Computed values

Ba5Sr4Mg [P4/mmm], (101) surface, 17.2 Å film by BEEF-vdW -> DOS within ~0.2 eV of E_F 1.680 states/eV per atom
FePtCu2(110) surface [P4mm], 3.8 Å film by DFT-LDA -> theoretical band gap 0.00 eV
Hf4C3N, (110) surface slab, about 11 Å thick ({100} on the underlying cubic axes), with O for the outermost C by HSEsol -> work function φ 2.71 eV
monoclinic KO3Cl [P2_1/m] by HSE06@PBE -> theoretical band gap 7.15 eV [observed: band gap 8.0 eV (reflection and photoemission yield spectra)]
zircon-type lutetium vanadate, zinc-for-vanadium substitution (Zn_V), 1 in 6 by r2SCAN+rVV10 -> energy of substitution 10.83 eV
cubic Laves phase UIr2, lanthanum-for-uranium substitution (La_U), 1 in 8 by GGA-PBEsol -> DOS within ~0.4 eV of E_F 1.651 states/eV per atom, spin polarisation in the vicinity of the Fermi level 33.30 %, max. atomic spin moment m_s 1.205 Bohr magnetons
InAl3P2As2 [P3m1], neutral vacancy on the arsenic sublattice (V_As) (next to 3 Al and 1 In), 72-atom cell by r2SCAN+D4 (remark: doubtful: the moment doesn't fit the electron count, so bands are partly filled on this k-mesh) -> total magnetization of the cell 0.750 Bohr magnetons, max. atomic spin moment m_s 0.076 Bohr magnetons
ordered Hf0.6Zr0.4C(110) surface [I4/mmm], 4.6 Å film by r²SCAN -> surface energy σ 1.87 J/m²
Ta3WMo2 [Cmmm], (100) surface, 11.5 Å film by r²SCAN -> mean distance to the closest neighbouring atom 2.735 angstrom, slab thickness between the outermost nuclei 9.302 angstrom, minimum interatomic distance 2.685 angstrom
BeCdSe2(010) surface [Pmc2_1], 20.9 Å film by SCAN+rVV10 -> E_vac − E_CBM 3.60 eV
HfCo4Ge6 [I-42m] by HSE03 -> DOS within ~0.4 eV of E_F 0.401 states/eV per atom
Rb2KAt3(11-20) surface [P-3m1], 10.4 Å film by HISS -> E_vac − E_CBM 2.03 eV
BaPd4Ge4(100) surface [I4/m], 8.6 Å film by MACE-MPA-0 (machine-learned potential) -> surface energy σ 0.61 J/m²
CdHg2SeTe2 [I-4m2], vanadium-for-cadmium substitution, 1 in 5 by r2SCAN+D3(BJ)-ATM (remark: doubtful) -> energy of substitution 0.69 eV
Ag2MnSnS4 [I-4], aluminum-for-tin substitution (Al_Sn), 1 in 4 by PBEsol+DMFT -> largest screened d-shell local moment in the paramagnetic phase 4.686 Bohr magnetons, largest unscreened (instantaneous) d-shell local moment 4.723 Bohr magnetons
Co3Pt2Al, (110) surface slab, about 8 Å thick ({110} on the underlying tetragonal axes), with Ti for the outermost Al by r²SCAN (remark: doubtful) -> total magnetic moment per atom 0.85 μB per atom
PbHfO3 (lead hafnium oxide) [R-3], (11-20) surface, 11.3 Å film by HSE -> valence band maximum below the vacuum level 6.62 eV
CaIrO3 (calcium iridate) [P6_322], platinum-for-iridium substitution (Pt_Ir), 1 in 6 by DFT-LDA (remark: doubtful: it includes the strain energy of another functional's geometry) -> energy of substitution 0.92 eV
LaMn2GeSi(100) surface [I4mm], 6.0 Å film by PBEsol+DMFT -> largest screened d-shell local moment in the paramagnetic phase 3.003 Bohr magnetons, largest unscreened (instantaneous) d-shell local moment 3.262 Bohr magnetons
AgBC4N4 (silver tetracyanoborate) [P-43m], titanium-for-silver substitution (Ti_Ag), 1 in 4 by rev-vdW-DF2 -> total magnetization of the cell 0.999 Bohr magnetons, max. atomic spin moment m_s 0.672 Bohr magnetons
Sn4As3S [Cmmm] by r²SCAN -> mean atomic volume 23.8 Å^3/atom
Y5Rh2Pt [Fmmm], neutral vacancy on the yttrium sublattice (V_Y) (4-fold site), 32-atom cell by r2SCAN+SOC -> DOS within ~0.4 eV of E_F 0.751 states/eV per atom
CsHgFCl2 [P21/m], (010) surface, 11.2 Å film by GGA-PBEsol -> surface energy σ 0.15 J/m²
CdHgSSe [Cm], As substituting for S (site 1 of 4), 1 in 8 by r²SCAN (remark: doubtful) -> total magnetization of the cell 0.437 Bohr magnetons, max. atomic spin moment m_s 0.126 Bohr magnetons